First-principles data

Q: What does LAK give for a sheet of SnBiSbTe4 (+3% uniaxial strain in its plane, at right angles to a shortest lattice vector) (remark: doubtful)?
A: The electron affinity is 4.31 eV.

Q: What does GGA-PBE give for monoclinic HfZrAs2P2 [Pm] (+1.2% uniaxial strain along [100])?
A: The density of states within about 0.4 eV of the Fermi level is 0.166 states/eV per atom, the energy relative to the unstrained cell is 1.343 meV/atom and the uniaxial stress, positive in tension is 2.071 GPa.

Task: estimate the GGA-PBEsol result for CsCl-type RuSi [Pm-3m] (-3% uniaxial strain along [110]) (remark: without LO-TO splitting).
Answer: highest zone-center phonon frequency 304 cm⁻¹

Q: What does WC give for Mg2SnSiN4 [I-4]?
A: The computed band gap is 2.26 eV.

Q: What does LDA give for hexagonal ordered W0.25Mo0.75N [P63mc] (remark: doubtful: it includes the strain energy of another functional's geometry)?
A: The formation energy is -0.80 eV per atom.

Task: estimate the GGA-PBE result for rhombohedral Li2TaNbO6 [R-3] (+1.5% uniaxial strain along [1-100]) (remark: doubtful).
Answer: mean electron effective mass 0.62 electron masses

Q: What does GGA-PBE give for cubic Ba2LaTaS6 [Fm-3m] (at 4 GPa)?
A: The computed band gap is 0.62 eV.

Q: What does GGA-PBEsol give for trigonal Al3PAs2 [P3m1] (remark: without LO-TO splitting)?
A: The highest zone-center phonon frequency is 431 cm⁻¹.

Q: What does GGA-PBEsol give for Pt3Ni3Sn2 [P-4m2]?
A: The lattice constant a is 3.843 Å, the lattice constant c is 7.779 Å, the density is 14.44 g/cm³, the mean distance to the nearest neighbour is 2.691 Å, the shortest distance from Ni to its first shell of neighbours is 2.673 Å and the longest distance from Ni to its first shell of neighbours is 2.768 Å.

Task: estimate the GFN1-xTB (tight binding) result for rhombohedral InGaPAs [R3m] (+1.2% biaxial strain in the (0001) plane).
Answer: lowest optical phonon at the zone centre (negative if imaginary) 37.69 cm⁻¹

Task: estimate the vdW-DF-C09 result for tetragonal NbRu [P4/mmm] (remark: doubtful: the average over energy may be far from the value at the Fermi level itself, and can even change the other way).
Answer: density of states within about 0.2 eV of the Fermi level 1.165 states/eV per atom

Task: estimate the GGA-PBEsol result for Hf2TiNiSi8 [Pm].
Answer: shortest distance from Ni to its first shell of neighbours 2.269 Å and longest distance from Ni to its first shell of neighbours 2.373 Å

Task: estimate the LDA result for Pb4C3Ge [P3m1] (remark: doubtful: it includes the strain energy of another functional's geometry).
Answer: formation energy 1.33 eV per atom

Task: estimate the GW (G₀W₀@PBE) result for tetragonal TiO2 [P42/mnm] (on the lattice of SnO2).
Answer: computed band gap 2.56 eV
Measurements on unstrained TiO2 (rutile, P42/mnm) find a band gap of 3.0 eV.

Task: estimate the GGA-PBEsol result for BeCd2HgSe4 [Pmm2].
Answer: volume 25.1 Å³ per atom

Q: What does revPBE give for MnSiN2 [Pna21] (+4.5% shear strain between [100] and [001])?
A: The largest spin moment on one atom is 4.083 μB.

Task: estimate the GGA-PBEsol result for orthorhombic ordered Ga0.2Al0.8Sb [Imm2].
Answer: longest distance from Al to its first shell of neighbours 2.671 Å

Q: What does PBEsol0 give for orthorhombic Pb2ZrTiO6 [Pmm2] (+3.6% biaxial strain in the (001) plane)?
A: The computed band gap is 4.33 eV.

Task: estimate the GGA-PBEsol result for triclinic BPO4 [P1] (-3% biaxial strain in the (001) plane).
Answer: mean electron effective mass 0.86 electron masses

Q: What does r²SCAN give for orthorhombic Hf2ZrGeO8 [C222]?
A: The formation energy is -3.29 eV per atom.

Q: What does PET-OMat-S (machine-learned potential) give for trigonal Nb5Mn5Si6 [P31m] (remark: without LO-TO splitting)?
A: The highest zone-center phonon frequency is 414 cm⁻¹.

Q: What does rigid-ion Morse (force field) give for tetragonal ordered Ge0.25Si0.75O2 [P-4] (+1.5% biaxial strain in the (001) plane, other dimensions held) (remark: doubtful)?
A: The energy relative to the unstrained cell is 6.548 meV/atom and the mean in-plane stress, positive in tension is 3.797 GPa.

Task: estimate the CHGNet 0.3.0 (machine-learned potential) result for orthorhombic ZnGeN2 [Pna21] (-1.5% uniaxial strain along [010]).
Answer: energy relative to the unstrained cell 1.063 meV/atom and uniaxial stress, positive in tension -1.984 GPa

Task: estimate the rSCAN result for Nowotny–Juza LiZnAs.
Answer: bulk modulus 61 GPa

Task: estimate the PBE+D3(BJ) result for monoclinic HfZrBr4Cl4 [P2].
Answer: volume 30.1 Å³ per atom

Task: estimate the GGA-PBEsol result for trigonal ordered Mg0.5Zn0.5O [P3m1] (remark: without LO-TO splitting).
Answer: highest zone-center phonon frequency 536 cm⁻¹

Q: What does r²SCAN give for orthorhombic Ge5Si [Imm2] (-0.75% biaxial strain in the (001) plane)?
A: The lattice constant a is 3.953 Å, the lattice constant b is 11.85 Å, the lattice constant c is 5.656 Å, the density is 4.902 g/cm³, the mean distance to the nearest neighbour is 2.412 Å and the shortest distance from Si to its first shell of neighbours is 2.394 Å.

Q: What does PET-OMat-S (machine-learned potential) give for orthorhombic HfZr2NbO8 [Pmm2]?
A: The lowest optical phonon at the zone centre (negative if imaginary) is 27.69 cm⁻¹.

Task: estimate the GGA-PBEsol result for an ultrathin sheet of HfZrSn2Se8 (+1.2% uniaxial strain in its plane, at right angles to a shortest lattice vector).
Answer: computed band gap 0.00 eV

Task: estimate the LDA result for zincblende BP [F-43m].
Answer: static dielectric constant 9.3
When it is measured, the static permittivity is 11.

Task: estimate the HSE result for LaCuOSe [P4/nmm].
Answer: computed smallest direct gap 2.701 eV
Experimentally, it has a band gap of 2.8 eV (ZrCuSiAs type).

Q: What does rev-vdW-DF2 give for SnS [Imm2] (+2.4% biaxial strain in the (010) plane)?
A: The mean in-plane stress, positive in tension is 2.004 GPa.